DFT results

Bi₂Se₃ [Pnma, No. 62], -2% (100) biaxial strain; PBE+D3(BJ); harmonic average of the effective mass of holes over crystal directions 0.300 m0; strain energy Es 5.732 meV/atom; mean in-plane stress σ∥ (positive = tensile) -1.694 GPa; vs experiment: unstrained Bi2Se3 (R-3m): hole mass = 0.25 m_e (cyclotron mass, B perpendicular to c)
β′-ZnAu; DFT (PBE); average volume per atom 16.2 Å3/atom; vs experiment: volume = 15.58 Å³/atom (diffraction)
Zr₄GeBi₇ [Pm, No. 6]; r2SCAN meta-GGA; computed band-gap energy 0.00 eV
Pb₂Ir₂O₅ [P4/mmm, No. 123]; LAK; DOS within ~0.2 eV of EF 0.300 states/eV per atom; spin polarization around the Fermi energy -66.74 %; maximum local spin moment 0.973 μ_B
tetragonal PbTiO₃, -1.6% (001) biaxial strain; DFT (PBEsol); strain energy Es 1.559 meV/atom; mean in-plane stress σ∥ (positive = tensile) -1.427 GPa
cubic PbHfO3 [Pm-3m]; DFT (PBE); Poisson's ratio (Voigt–Reuss–Hill average) 0.270; longitudinal wave speed cL in a polycrystal 5.348 km s⁻¹; transverse elastic wave velocity in the polycrystal 3.000 km s⁻¹; Debye temperature from elastic constants 411.1 K
NaSc₂FeO₆ [R3̄, No. 148], using the NaLa₂FeO₆ cell parameters; r2SCAN meta-GGA; net magnetization 0.30 Bohr magnetons per atom
PtPd₂NiSi₄ [Pm, No. 6]; SevenNet-0 (machine-learned potential); ΔEf -0.56 eV atom⁻¹
Hf2TiVO8 [Cm], +2% biaxial strain in the (100) plane; DFT (PBEsol); maximum local spin moment 0.716 μ_B; strain energy Es 8.110 meV/atom; mean in-plane stress σ∥ (positive = tensile) 4.937 GPa
beta-quartz SiO₂, +2.4% (101̄0) biaxial strain; Tersoff (force field); average volume per atom 14.5 Å3/atom; vs experiment: unstrained SiO2 (P6222): volume = 13.23 Å³/atom (diffraction)
PdCd3 [Pm-3m]; DFT (PBE); average volume per atom 19.2 Å3/atom
InGa₂Al₂N₅ [R3m, No. 160], -1.6% (112̄0) biaxial strain; DFT (PBEsol); computed minimum vertical band gap 1.004 eV